Calculations on MoSeS (P-3m1, trigonal) with rev-vdW-DF2 yield a computed smallest valence-to-conduction band gap at the same k-point of 0.795 eV. Calculations on ScAl3O6 (Cm) (on the lattice of ScGa3O6) with HSE06 yield a computed band-gap energy of 5.56 eV. With rigid-ion Morse (force field), we obtain for SrAl2ZrO6 (P4/mmm) a VRH shear modulus G of 86.71 GPa, a VRH Young's modulus of 228.2 GPa, an elastic stiffness c11 of 263.5 GPa, an elastic stiffness c12 of 212.3 GPa, an elastic stiffness c13 of 142.0 GPa and an elastic stiffness c33 of 336.2 GPa. With SevenNet-0 (machine-learned potential), we obtain for sphalerite-type CdTe (biaxial ε∥ = -3%, (001) plane) a lowest Γ-point phonon frequency excluding acoustic modes (imaginary reported as negative) of 129.6 1/cm. Calculations on AlBN2 (P3m1, trigonal) with PBE yield a static k value of 10.7. Calculations on Si3C5 (P-43m, cubic) with GW (G₀W₀@PBE) yield a computed smallest valence-to-conduction band gap at the same k-point of 2.220 eV. Calculations on In2Cu3Ag3 (Pm, monoclinic) with PBEsol yield a formation energy from the elements of 0.04 eV atom⁻¹. As measured, BiPtGd (F-43m) has a saturation moment per atom of 2.167 μB (single crystal, in a saturating field, 1.4 K, high-field magnetisation). With LDA (VWN), we obtain for BiPtGd (P4_2/mmc, tetragonal) a magnetization M of 2.36 μB/atom. Calculations on La2S2Te (I4/mmm, tetragonal) (under 2 GPa) with PBEsol yield a lattice constant a of 4.472 Å, a unit-cell parameter c of 13.84 Å, a mass per unit volume of 5.633 g/cc, an avg. NN distance rNN of 2.920 Å, a shortest center-to-vertex distance in the S coordination polyhedron of 2.729 Å and a longest S bond length in the first coordination shell of 2.729 Å. Calculations on a nanosheet of HfSe2 with PBE+D3(BJ) yield an IP of 5.47 eV. In experiments on SiO2 (amorphous), the electron mass is 0.5 m_e (film, tunnelling effective mass, thermally grown thin oxide, Fowler-Nordheim tunnelling). Calculations on quartz (SiO2) (P3_221, trigonal) (biaxial ε∥ = -1%, (0001) plane) with PBEsol yield an average electron effective mass of 0.49 m_0. Calculations on AlCuPt2 (P4/mmm, tetragonal) (uniaxial [001] strain of +3.6%) with PBE yield a N(E) within ~0.2 eV of EF of 0.220 states/eV per atom.